Calculated properties

crystal; symmetry; system; measured; method; remark; result
TaNbP2; Imm2; +3% biaxial strain in the (100) plane, other dimensions held; -; DFT-PBE; -; "energy difference ΔE with respect to the unstrained lattice 36.39 meV atom⁻¹; half-trace of the in-plane stress tensor (compression negative) 11.37 GPa"
Tl2Ni2O3F2; C2/m; -; -; DFT-r2SCAN; -; highest spin magnetic moment among all atomic sites 1.600 μ_B
Pd5Co9; P3m1, No. 156; -; -; DFT-PBEsol; -; net magnetic moment μ 1.2 Bohr magnetons per atom
InGa2Al3N6; P3m1; -0.8% biaxial strain in the (10-10) plane; -; DFT-r2SCAN; -; computed VBM–CBM gap 1.8 eV
Ni4Bi2O9; P2_1, No. 4; -; -; PBE+U; -; "length of lattice vector a 5.957 Å; b lattice parameter 8.367 Å; c lattice constant 7.772 Å; cell angle beta (conventional cell) 92.50 deg"
Sn3GeO8; Immm, No. 71; -; -; DFT-r2SCAN; -; average volume per atom 11 A^3/atom
Co2Sc2Ba4O9; Fmmm, No. 69; -; -; PBE+U; -; enthalpy of formation -2.9 eV per atom
Sr2CuO2Br2; I4/mmm; +2.4% biaxial strain in the (100) plane; unstrained Sr2CuO2Br2 (I4/mmm): volume = 19.50 Å³/atom (diffraction); PBE+D4; -; average volume per atom 20 A^3/atom
SnSi7; R3, No. 146; -; -; GFN1-xTB (tight binding); -; average volume per atom 21 A^3/atom
Ga2InAs3; P3m1, No. 156; -; -; DFT-r2SCAN; -; "length of lattice vector a 4.110 Å; c lattice constant 10.11 Å; theoretical density 5.379 g cm⁻³; mean nearest-neighbour distance 2.480 Å"
Al2GaP3; Imm2; -; -; DFT-PBE; -; enthalpy of formation -0.6 eV per atom
Ga2PAs; P3m1, No. 156; at the lattice parameters of In2PAs; -; GFN1-xTB (tight binding); -; "Hill-averaged shear modulus G_H 26.15 GPa; polycrystalline Young's modulus (Hill) 59.69 GPa; c11 65.90 GPa; c12 12.23 GPa; c13 6.73 GPa; c33 66.67 GPa"
alpha-lead dioxide; Pbcn, No. 60; +2% biaxial strain parallel to (100); unstrained PbO2 (β, P42/mnm): optical gap = 1.7 eV; DFT-HSE06; doubtful: the step to a band edge, which was taken from another method's bands, may not hold here; computed VBM–CBM gap 0.0 eV
Al5CoW2; P4/mmm, No. 123; [100] axis strained uniaxially by +1.5%; -; PW91; -; "electronic density of states near the Fermi level (within about 0.2 eV) 0.417 states/eV per atom; spin polarization near E_F -53.27 %; highest spin magnetic moment among all atomic sites 1.246 μ_B; energy difference ΔE with respect to the unstrained lattice 1.524 meV atom⁻¹; stress along the uniaxial loading direction (positive for tension) 2.228 GPa"
GaAlIn2N4; P3m1, No. 156; [11-20] axis strained uniaxially by -0.8%; -; GFN1-xTB (tight binding); -; average volume per atom 15 A^3/atom
AuCu3-type YIn3; Pm-3m; -; -; DFT-PBEsol; -; "electronic density of states near the Fermi level (within about 0.2 eV) 0.470 states/eV per atom; direction-averaged Drude plasma frequency 6.434 eV; ρ × λ (directional average) 10.79 10⁻¹⁶ Ω m²"
NiPtMo; Imm2, No. 44; +2% uniaxial deformation along [001], cell otherwise fixed; -; DFT-PBEsol; -; "mean nearest-neighbour distance 2.642 Å; distance from platinum to the closest atom in its first coordination shell 2.651 Å; longest Pt bond length in the first coordination shell 2.713 Å"
Al3PAsSb; P3m1, No. 156; -; -; PBE0; -; computed VBM–CBM gap 1.9 eV
ZrMo3Fe3Ge6; Cmm2; -; -; PET-OMat-S (machine-learned potential); not the ground state; enthalpy of formation -0.2 eV per atom
rock-salt LaN; Fm-3m; -; a = 5.293 Å (rocksalt (NaCl)), density = 6.85 g/cm³; DFT-PBE; -; "length of lattice vector a 5.306 Å; theoretical density 6.798 g cm⁻³; mean nearest-neighbour distance 2.653 Å"
orthorhombic SnWO4; -; +1% biaxial strain parallel to (100); unstrained SnWO4 (Pnna): volume = 13.65 Å³/atom (diffraction); DFT-PBEsol; -; average volume per atom 14 A^3/atom
ZnGd2SrSe5; I4/mcm, No. 140; -; -; PBE+U; -; highest spin magnetic moment among all atomic sites 6.880 μ_B
h-BN; P63/mmc; +0.5% biaxial strain in the (0001) plane; -; rev-vdW-DF2; -; relative change in the (0001) interplanar spacing 0.087 %
BaSb2; P2_1/m, No. 11; [001] axis strained uniaxially by -1.2%; -; DFT-PBEsol; -; "length of lattice vector a 5.217 Å; b lattice parameter 4.401 Å; c lattice constant 9.041 Å; theoretical density 6.223 g cm⁻³; mean nearest-neighbour distance 3.112 Å; distance from antimony to the closest atom in its first coordination shell 2.900 Å"